DFT results

Task: estimate the DFT (PBE) result for TeW2 (No. 164).
Answer: electronic DOS in a window of about ±0.2 eV centered on the Fermi energy 0.853 states/eV per atom

Task: estimate the PBE+D3(BJ) result for B4N3As (Imm2).
Answer: atomic volume 10.8 Å^3/atom

Task: estimate the DFT (PBEsol) result for a 2D form of InSb3Se6 (remark: doubtful).
Answer: electron affinity χ 4.74 eV

As measured, ZnS (F-43m) has a band gap of 3.7 eV (295 K, optical transmission).
Q: What does optB88-vdW give for 15R-zinc sulfide?
A: The calculated min. direct gap is 2.154 eV.